Formula, Symmetry, System, Method, Remark, Result, observed
body-centered cubic Rb, -, -, revTPSS, -, cell volume per atom 92.8 Å³ per atom, "volume 87.10 Å³/atom (5 K, diffraction)"
GaV4S8, F-43m, -, revPBE+D3, -, magnetic moment 0.08 μ_B/atom, saturation moment per atom 0.062 μB
bixbyite Lu2O3, -, -, r2SCAN, -, c33 239 GPa; c44 83.2 GPa; c66 83.2 GPa, -
chalcopyrite AgAlSe2, I-42d, r2SCAN-optimized structure, G0W0@PBE, -, calculated min. direct gap 2.32 eV, band gap 2.55 eV (chalcopyrite)
NaCl-type BaSe, -, -, BLYP, "of the electrons alone, at long wavelengths", refractive index n 2.22; birefringence 0.000, "refractive index 2.268 (cubic, at 589 nm, 298 K)"
cubic CaFe4Sb12, Im-3, -, vdW-DF-cx, -, m_spin(Fe) 0.55 μB, -
fcc Ir, Fm-3m, -, vdW-DF3-opt2, -, unit-cell parameter a 3.853 Å, "a = 3.84 Å (fcc, 298 K)"
pyrite FeS2, Pa-3, -, r2SCAN+D3, -, longitudinal acoustic velocity (vL) 8.42 km/s; S-wave velocity VS 5.42 km/s; characteristic Debye temperature Θ 751 K, "longitudinal speed of sound 7.9 km/s (pyrite), transverse speed of sound 5.05 km/s (pyrite, mean value for mineral), Debye temperature 630 K (representative value)"
chalcopyrite LiInTe2, I-42d, -, rev-vdW-DF2, -, cell volume per atom 33.5 Å³ per atom, -
CsCl-type GaRu, -, -, revTPSS, -, magnetic moment 0.00 μ_B/atom, -
OsO2, P42/mnm, -, "MACE-MPA-0 (a learned potential that was trained on PBE), at its own relaxed structure and not DFT's", -, cell volume per atom 10.9 Å³ per atom, volume 10.75 Å³/atom (diffraction)
C15b Ni5Zr, -, -, BEEF-vdW, -, cell volume per atom 12.8 Å³ per atom, -
monoclinic CrF2, P21/c, -, HSE06+D3, D3 may have made this false, calculated VBM–CBM gap 3.88 eV, -
tetragonal Au2Lu, I4/mmm, -, revPBE, -, ΔEf -0.85 eV per atom, -
CsCl-type BrCs, -, -, PBE+D3, -, c33 29.5 GPa; c44 7.4 GPa; c66 7.4 GPa, "C44 7.5 GPa (CsCl type, single crystal, 298 K)"
vysotskite (PdS), -, -, revPBE+D3, -, unit-cell parameter a 6.392 Å; c-axis lattice parameter 6.576 Å, "a = 6.429, c = 6.608 Å (PdS type, tP16)"